DFT results

| formula | symmetry | system | experiment | theory | remark | result |
|---|---|---|---|---|---|---|
| Au2InTe3 | Cc | - | - | r²SCAN+rVV10 | - | total magnetic moment per atom 0.00 μ_B/atom |
| CoInF6 | R-3 | - | - | HSE06 hybrid DFT | - | calculated energy gap 4.00 eV |
| Cd6SnO8 | Fm-3m | - | - | r2SCAN meta-GGA | - | lattice thermal conductivity along the most conductive direction at 300 K (BTE, r2SCAN) 4.28 W m⁻¹ K⁻¹ |
| LaCu2Sn2 | P4/nmm | - | volume = 20.94 Å³/atom (diffraction) | r2SCAN meta-GGA | - | V/N 21.5 Å³ per atom |
| AuSb | P63/mmc | - | - | r²SCAN+rVV10 | - | V/N 23.4 Å³ per atom |
| SrAg4Ge2 | Cmmm | - | - | r2SCAN meta-GGA | - | r2SCAN resistivity of a square wire of width 8 nm at 300 K, including any spin-orbit correction 20.6 μΩ cm; Drude momentum relaxation time of electrons at 300 K in r2SCAN, with any spin-orbit coupling correction included 9.6 fs; Ziman resistivity ρe-ph at T = 77 K (r²SCAN plus SOC correction, if any) 3.10 μΩ cm; bare plasma frequency from the r2SCAN functional, after any correction for spin-orbit effects 5.70 eV; phonon-limited TCR at 300 K (r2SCAN, including any SOC correction) 0.348 % per K; maximum-to-minimum directional resistivity ratio 1.80 |
| ordered Mg0.5Hg0.5GeP2 | I-4 | - | - | r²SCAN+rVV10 | - | lattice thermal conductivity κa at 300 K from r2SCAN BTE calculations 6.15 W m⁻¹ K⁻¹; r2SCAN lattice thermal conductivity κL in the b direction at 300 K from the phonon Boltzmann equation 6.15 W m⁻¹ K⁻¹; lattice thermal conductivity κL in the c direction at 300 K from the phonon BTE with the r2SCAN functional 5.39 W m⁻¹ K⁻¹; Λ at κ_cum/κL = 0.5 (r2SCAN phonon BTE, 300 K) 117.5 nm; Tr(κL)/3 of the isotopically pure material at 300 K (BTE, r2SCAN functional) 6.05 W m⁻¹ K⁻¹; Γ_4ph/Γ_total of heat-carrying phonons at 300 K (r2SCAN, BTE) 14.9 % |
| Cu2ZnSiSe3S | Cm | - | - | r2SCAN meta-GGA | - | calculated smallest direct band-gap energy Eg,dir 1.01 eV |
| CaAl4 | I4/mmm | - | - | r2SCAN meta-GGA | - | total magnetic moment per atom 0.00 μ_B/atom |
| thallium tetrafluoroaluminate (TlAlF4) | C2/c | - | TlAlF4 (P4/mmm): volume = 14.36 Å³/atom (diffraction) | PBE0 | - | V/N 14.2 Å³ per atom |
| ZrMo7 | P4/mmm | wavelength: 633, thickness: 10 | - | PBEsol, from the optical spectrum | - | intraband plasma frequency 6.80 eV |
| orthorhombic perovskite CaVO3(121) | - | - | - | r2SCAN meta-GGA | - | work function φ 4.19 eV |
| Cu4Mg2V6O21 | P1 | - | - | derived from displacements and Berry phases for the dielectric response (r²SCAN+U) | - | lowest IR-active phonon frequency 88 cm⁻¹ |
| double perovskite Ca2FeOsO6 | P21/c | - | - | r2SCAN meta-GGA | - | E_f -2.25 eV per atom |
| MgZn2P2 | P-3m1 | - | - | HSE06 hybrid DFT | - | E_f -0.47 eV per atom |
| ordered CuInTe0.5S1.5 | C2 | temperature: 300, mass of: Te, mass: 79.0 | - | Boltzmann equation in r²SCAN, with Te's mass set to 79 | - | coherence fraction κC/(κP + κC) at 300 K from r2SCAN BTE calculations with one element's mass modified 1.61 %; 4-phonon to total scattering rate ratio τ_4ph⁻¹/τ_tot⁻¹ for heat-carrying modes with one element's mass rescaled (phonon BTE, r2SCAN, 300 K) 17.0 %; phonon mean free path at 50% cumulative lattice thermal conductivity at 300 K (BTE, r2SCAN, one element's mass changed) 222.1 nm; lattice thermal conductivity along the a axis at 300 K from the Boltzmann transport equation in r2SCAN with the atomic mass of one element changed 7.02 W m⁻¹ K⁻¹; phonon thermal conductivity along the b axis at T = 300 K from r²SCAN Boltzmann transport calculations with the mass of one atomic species modified 6.55 W m⁻¹ K⁻¹; phonon thermal conductivity in the c direction at 300 K from the BTE with r2SCAN force constants and one element assigned a different mass 7.19 W m⁻¹ K⁻¹ |
| Gd6TeO12 | R-3 | (0001) surface | - | r2SCAN meta-GGA | - | ionisation energy 5.96 eV |
| hexagonal GST | - | - | density = 6.441 g/cm³ (trigonal, X-ray density) | HSE06+D3 | - | mass density 6.46 g/cm3; formation energy with respect to competing phases 20 meV/atom |
| Fe3Mo5N8 | C2/m | double counting: fixed, bands: r2scan, kelvin: 600 | - | r²SCAN+DMFT at 600 K with a fixed double counting, paramagnetic, with an assumed rate for phonons | - | paramagnetic ρ_DMFT(600 K) 212 μΩ cm; Seebeck coefficient S of the paramagnetic phase at T = 600 K from DMFT 8.3 μV K⁻¹ |
| Fe6Ga2Al | C2/m | - | - | r2SCAN meta-GGA | - | ωp,min over all directions 4.28 eV; maximum directional plasma frequency ωp,max 5.77 eV; ωp,a 5.53 eV; intraband plasma frequency for b-axis polarisation 4.28 eV; plasma energy along the c direction 5.72 eV; RMS Fermi velocity vF,rms 6.37 10⁵ m/s |
| C49 hafnium digermanide | - | - | - | r²SCAN+rVV10, for the best-conducting or the mean polarisation | above a zero of ε1 at 0.93 eV that is too damped to count | energy of the first plasmon for the polarisation of highest conductivity or averaged over polarisations 18.50 eV |
| ordered Mg0.5Hg0.5Te | I-42d | temperature: 300 | - | Boltzmann equation in r²SCAN+rVV10 | - | isotropic average of the lattice thermal conductivity tensor at 300 K (Boltzmann transport, r2SCAN meta-GGA) 0.68 W m⁻¹ K⁻¹; r2SCAN BTE phonon thermal conductivity κph in the direction of poorest heat conduction at 300 K 0.66 W m⁻¹ K⁻¹; max-to-min anisotropy ratio of the phonon thermal conductivity at 300 K from r²SCAN BTE calculations 1.10; average frequency-normalised phonon broadening at 300 K from r2SCAN including dispersion interactions 5.0 % |
| HfNiAu | I4mm | - | - | G₀W₀@r²SCAN | - | excited-electron lifetime at 2 eV from one-shot GW 11.6 fs; single-shot GW inelastic MFP of excited electrons at 2 eV 3.8 nm; single-shot GW inelastic MFP of excited electrons at 5 eV 0.7 nm; G0W0 hole lifetime at 2 eV 5.3 fs; hole IMFP at 2 eV (G0W0) 0.7 nm |
| Ag2HgSiTeS3 | Cm | - | - | r2SCAN meta-GGA | - | calculated energy gap 0.51 eV |